First-principles data

Crystal	Symmetry	Case	experimental value	Method	Volume [Å³ per atom]
Nb$_{2}$Rh	I4/mcm, No. 140	-	-	PET-OMat-S (machine-learned potential)	17.4
YPtSb	F$\bar{4}$3m, No. 216	-	volume = 23.05 Å³/atom (diffraction)	DFT-PBEsol	23.1
LiHfRhSi	F$\bar{4}$3m, No. 216	-	-	SCAN	14.1
BSi$_{2}$As	I$\bar{4}$2d, No. 122	under biaxial strain of +1.5% in the (001) plane	-	SOGGA	16.3
CsYIn$_{2}$I$_{4}$Br$_{2}$	P1, No. 1	-	-	DFT (LDA)	41.0
TiPd$_{2}$In	P4/mmm, No. 123	-	-	optB86b-vdW	16.7
CuPt-type PtAg	-	-	-	DFT-HSE06	16.0
Ga2AlNP2	I-4m2	-1.5% uniaxial strain along [001]	-	PET-OMAD-S+D3(BJ) (machine-learned potential)	16.5
Hg2GeSiAs4	I-4	-1% uniaxial strain along [001]	-	PBEsol+D3	23.9
KTlSeS	Ima2, No. 46	[010] axis strained uniaxially by +2.25%	-	DFT-r2SCAN	28.5
Hf$_{2}$Ti$_{2}$CN	Pm, No. 6	-	-	DFT (LDA)	13.7
MoVIr$_{2}$	P4/mmm, No. 123	-	-	PET-OMat-S (machine-learned potential)	14.4
Heusler Co2MnGa	Fm-3m	-	-	r2SCAN+rVV10	11.3
Ta$_{2}$GaB	P6$_{3}$/mmc, No. 194	-	-	DFT (LDA)	14.3
Pt$_{2}$Cu$_{2}$AsPS$_{4}$	Cm, No. 8	under 12 GPa pressure	-	DFT-HSE06	15.7
Sc$_{3}$GaN$_{4}$	Cmmm, No. 65	-	-	PET-OMAD-S (machine-learned potential)	10.7
Cu$_{2}$CdSnSe$_{3}$Te	Cm, No. 8	under biaxial strain of -1.5% in the (010) plane	-	DFT-HSE06	25.7
Hf$_{2}$Sn	Cmmm, No. 65	-	-	optB88-vdW	22.1
CsSrH$_{2}$F	P4/mmm, No. 123	-	-	CHGNet 0.3.0 (machine-learned potential)	23.2
SrZnTeO5	C2/c	-	-	SevenNet-0 (machine-learned potential)	14.2
Zr2SSe2Te	P3m1	-	-	HSE06+D3(BJ)	24.2
PtSiS	Pca2$_{1}$, No. 29	under 5 GPa pressure	-	r2SCAN-L	16.0
cotunnite-type PbBr$_{2}$	-	under 4 GPa pressure	PbBr2 (Pnma) at ambient pressure: volume = 30.32 Å³/atom (diffraction)	DFT (LDA)	25.7
YAlSn	P-6m2	-	-	DFT-PBEsol	23.1